Calculated properties

At the DFT (r2SCAN) level, Pt3Ge5 (P21) (no spin) shows a formation energy from the elements of -0.37 eV/atom.
According to r2SCAN+rVV10, orthorhombic NiScAlS4 (Cmc21, orthorhombic) has a formation energy from the elements of -1.36 eV/atom.
According to r2SCAN+U, NaBaCr2F9 (P21/c) has a formation energy from the elements of -3.37 eV/atom.
According to DFT (r2SCAN), tetragonal YCoSn (P4/nmm, tetragonal) has a formation energy from the elements of -0.52 eV/atom.
According to r2SCAN+rVV10, trigonal ordered InTe0.5S2.5 (P3m1, trigonal) has a formation energy from the elements of -0.43 eV/atom.
According to DFT (r2SCAN), KSbF6 (Fm-3m) has a formation energy from the elements of -2.76 eV/atom.
At the r2SCANh level, rhombohedral Y4Co3MnO14 (R-3m, rhombohedral) shows a formation energy from the elements of -2.50 eV/atom.
According to r2SCAN+rVV10, triclinic GaGeCO6 (P1, triclinic) has a formation energy from the elements of -1.65 eV/atom.
According to DFT (r2SCAN), ZnGaAlO4 (Imma) has a formation energy from the elements of -2.45 eV/atom.
At the DFT (r2SCAN) level, hexagonal Nb2VN3 (P63/mmc, hexagonal) shows a formation energy from the elements of -1.30 eV/atom.
At the r2SCAN+U level, triclinic La3TiO6 (P-1, triclinic) shows a formation energy from the elements of -3.62 eV/atom.
According to DFT (r2SCAN), orthorhombic AlPO4 (Cmmm, orthorhombic) has a formation energy from the elements of -2.54 eV/atom. Experiment gives AlPO4 (P3221) a formation enthalpy of -1734 kJ/mol (298.15 K, HF solution calorimetry of Juza et al.).
According to DFT (r2SCAN), cubic Co7Ge2 (Im-3m, cubic) has a formation energy from the elements of 0.02 eV/atom.
At the r2SCAN+rVV10 level, monoclinic KCuTe3 (P21/m, monoclinic) shows a formation energy from the elements of -0.29 eV/atom.
At the DFT (r2SCAN) level, rhombohedral Bi3ScO6 (R-3, rhombohedral) shows a formation energy from the elements of -1.87 eV/atom.
According to DFT (r2SCAN), monoclinic CaZr5C3 (P2/c, monoclinic) has a formation energy from the elements of -0.68 eV/atom.